DFT results

## monoclinic Zn$_{5}$BeGa$_{2}$Al$_{10}$O$_{24}$ [C2]
r2SCAN results
G-modulus: 109 GPa
Young's modulus E: 280 GPa

## Gd4CuHf2O12 [P-1]
HSE06 results
calculated energy band gap: 2.46 eV

## rhombohedral YBiSc2S6 (yttrium bismuth scandium sulfide) [#146]
HSE06 results
volume per atom: 23.4 Å³/atom

## Na2Ba3Sr3Ca2B6N12 [R-3m]
HSE06 results
formation energy: -1.05 eV per atom

## Rb3Sc8S12 [P2/m]
r2SCAN+rVV10 results
net spin moment: 0.00 μB/atom

## rhombohedral Zr$_{4}$SnB$_{2}$N$_{2}$ [R3m]
r2SCAN results
formation energy: -1.34 eV per atom

## tetragonal TiAg$_{2}$Al$_{5}$ [P4/mmm]
r2SCAN results
bulk modulus: 114 GPa

## La2NiPtO6 [P21/c]
HSE06 results
calculated energy band gap: 3.54 eV

## trigonal KSc$_{6}$Te$_{6}$Se$_{3}$ [P-31m]
r2SCAN+rVV10 results
bulk modulus: 25 GPa

## triclinic AgVWO$_{6}$ [P-1], gap: HSE06, wavelength: 380, thickness: 500
an independent-particle absorption spectrum (r2SCAN, shifted to HSE06's gap) results
calculated absorption onset relative to the band gap: 0.22 eV
real part of the complex refractive index at 380 nm: 2.83
optical birefringence at 380 nm: 0.674

## tetragonal Sr$_{29}$La$_{2}$O$_{32}$ [I4/mmm]
r2SCAN results
volume per atom: 17.4 Å³/atom

## D88 Mn$_{5}$Ge$_{3}$
revTPSS results
maximum magnetic moment on an individual atom: 3.05 μB
saturation magnetization: 1.48 T
modulus of the electron spin polarization P(E$_{F}$): 23 %
energy change from FM to the most stable non-FM ordering: 34 meV per magnetic atom
observed: ordered moment 3.32 μB (for Mn, roughly, the larger of two Mn sites, at 5 K, by neutron diffraction, on a powder), saturation magnetisation 1.343 T (bulk material)

## trigonal NaLiHfZr$_{3}$N$_{6}$ [P3$_{1}$12], (2-1-14) facet
r2SCAN results
γ$_{surf}$: 1.16 J/m^2

## monoclinic Ti$_{8}$O$_{15}$ [C2/m]
r2SCAN results
net spin moment: 0.00 μB/atom

## tetragonal NaLiCa$_{2}$Lu$_{2}$Si$_{2}$O$_{8}$F$_{4}$ [I4$_{1}$/acd]
r2SCAN+U, at the excited state's structure results
energy gap from the Ce³⁺ 5d level up to the bottom of the conduction band: 1.62 eV

## tetragonal MnCo$_{2}$ [I4/mmm], (001) facet, slab: large
r2SCAN results
ΔE_C* (r2SCAN): 1.38 eV
ΔE_O* (r2SCAN): -1.33 eV
carbon adsorption energy minus oxygen adsorption energy with the r2SCAN meta-GGA functional: 2.71 eV

## tetragonal AlGeTaO6 [#102]
r2SCAN results
theoretical density: 6.97 g/cm3
decomposition energy ΔE$_{d}$ (compound minus competing phases): 37 meV/atom
cohesive energy of the solid: 6.32 eV per atom

## trigonal Hg$_{4}$Zr$_{11}$N$_{10}$ [P-3m1]
r2SCAN results
mean specific surface energy of the Wulff polyhedron: 1.02 J/m^2
largest {hkl} Wulff area fraction: 61 %
equilibrium crystal shape (ECS) flatness: 2.92
elongation of the Wulff shape: 1
5 nm particle formation energy: -1.415 eV per atom

## monoclinic K$_{2}$CeO$_{3}$ [C2/m]
HSE06 results
calculated lowest direct bandgap: 4.22 eV
calculated electronic band gap E$_{g}$ with SOC included: 4.11 eV

## rhombohedral Rb$_{17}$Na$_{6}$InAl$_{8}$F$_{48}$ [R3m]
r2SCAN results
G-modulus: 22 GPa
Young's modulus E: 57 GPa

## CsGaPo2 [C2/c]
r2SCAN results
formation energy: -0.71 eV per atom

## Cs2AgYCl6 [Fm-3m]
r2SCAN+rVV10 results
net spin moment: 0.00 μB/atom

## CuBi [Pmma], (001) surface
r2SCAN+rVV10 results
work function Φ: 3.94 eV

## Ag2InO2 [R-3m]
r2SCAN results
theoretical density: 8.45 g/cm3
decomposition energy ΔE$_{d}$ (compound minus competing phases): 79 meV/atom
cohesive energy of the solid: 3.68 eV per atom
density of states at the Fermi level: 0.09 per eV per atom

## Ni2PdGe2 [Cmcm]
r2SCAN results
volume per atom: 14.6 Å³/atom

## monoclinic ThZr4Ti2TcSe16 [C2/m]
r2SCAN+rVV10 results
remark: the magnetic order is undecided
net spin moment: 0.12 μB/atom

## trigonal Li$_{2}$Ca$_{2}$Sn$_{2}$Te$_{5}$ [P-3m1]
r2SCAN+rVV10 results
theoretical density: 4.96 g/cm3
decomposition energy ΔE$_{d}$ (compound minus competing phases): 23 meV/atom
cohesive energy of the solid: 3.57 eV per atom

## Mo5Sb2P4 [P-6m2]
r2SCAN results
net spin moment: 0.00 μB/atom

## rhombohedral KLiSc$_{2}$Te$_{4}$ [R-3m]
r2SCAN+rVV10 results
theoretical density: 4.66 g/cm3
decomposition energy ΔE$_{d}$ (compound minus competing phases): 11 meV/atom
cohesive energy of the solid: 4.05 eV per atom

## monoclinic Mg$_{9}$CdZn$_{10}$O$_{20}$ [Pm]
r2SCAN+rVV10 results
DOS effective mass of electrons m$_{de}$: 0.31 m_e
hole density-of-states effective mass: 4.11 m_e
closest approach in energy of the next band to the lowest conduction band in the vicinity of the CBM: 0.89 eV
m*$_{e}$ along the lightest axis: 0.31 m_e
effective electron mass m$_{n}$* in the direction of largest mass: 0.32 m_e
splitting between the spin-up and spin-down conduction band minima: 0.00 eV

## hexagonal Ca$_{2}$Al$_{2}$Ge$_{2}$Te [P6$_{3}$mc], elements: metals
r2SCAN results
lowest antisite pair formation energy: 2.13 eV

## hexagonal Al$_{2}$SiB$_{2}$ [P6$_{3}$cm]
r2SCAN results
calculated energy band gap: 0.18 eV